| compound | symmetry | theory | electronic permittivity by r2SCAN | measured |
|---|---|---|---|---|
| LiBaF3 | Pm-3m | r²SCAN | 2.50 | - |
| sulvanite-type Cu3TaS4 | P-43m | r²SCAN | 5.83 | - |
| BeSiP₂ | #33 | r²SCAN | 8.71 | - |
| Sr₂NCl | #166 | r²SCAN | 4.29 | - |
| BeGa₂O₄ | #227 | r²SCAN | 3.57 | - |
| BaAg₂TiS₄ | #23 | r²SCAN | 7.22 | - |
| LiInO₂ | #166 | r²SCAN | 3.79 | - |
| GaAsO₄ | #113 | r²SCAN | 4.30 | - |
| rhombohedral alite (Ca₃SiO₅) | - | r²SCAN | 3.04 | - |
| TlScSe2 | R-3m | r²SCAN | 8.93 | - |
| ordered Mg₀.₅Cd₀.₅SnP₂ | #82 | r²SCAN | 9.16 | - |
| Mg7Be15In2Te24 | P1 | r²SCAN | 7.26 | - |
| HgCd₂SeS₂ | #36 | r²SCAN | 6.80 | - |
| Fr₂Si₄O₉ | #176 | r²SCAN | 2.98 | - |
| V2W8Mo2O35 | P-1 | r²SCAN | 5.28 | - |
| IrSiP₃ | #7 | r²SCAN | 15.22 | - |
| Ba7SrPb6Ti2O24 | R32 | r²SCAN | 5.81 | - |
| Sr₂CaCd₂As₂Se₂ | #166 | r²SCAN | 7.46 | - |
| SnS | #198 | r²SCAN | 9.45 | SnS (Pnma): electronic permittivity 19 (single crystal, along b, 300 K, oscillator fit to polarised far-infrared reflectivity) |
| BaZrGe₃O₉ | #188 | r²SCAN | 3.11 | - |
| Hf₃CO₄ | #166 | r²SCAN | 7.33 | - |
| ordered Mg₀.₅Hg₀.₅Te | #160 | r²SCAN | 8.44 | - |
| Na₂HgGeO₄ | #31 | r²SCAN | 3.51 | - |
| (As2H4)(H2S)6(As4S4)4 | P-1 | r²SCAN | 4.68 | - |